{"compound": "Ti3Ni4As4", "space_group": "P-43m", "method": "r²SCAN", "E_form [eV per atom]": -0.8}
{"compound": "SeF6", "space_group": "R-3", "method": "diffusion Monte Carlo on cohesion (with LDA's fixed nodes, against r2SCAN+rVV10)", "diffusion Monte Carlo correction to the cohesive energy [eV per atom]": -0.12}
{"compound": "Ag2MnSnS4", "space_group": "Pmn21", "method": "r²SCAN", "magnetization M [μB per atom]": 0.0}
{"compound": "MgCo", "space_group": "Fd-3m", "method": "PBEsol, at 300 K with vibrations", "mean atomic volume at T = 300 K from the PBEsol functional with lattice vibrations [Å³ per atom]": 14.88, "measured": "volume = 15.57 Å³/atom (diffraction)"}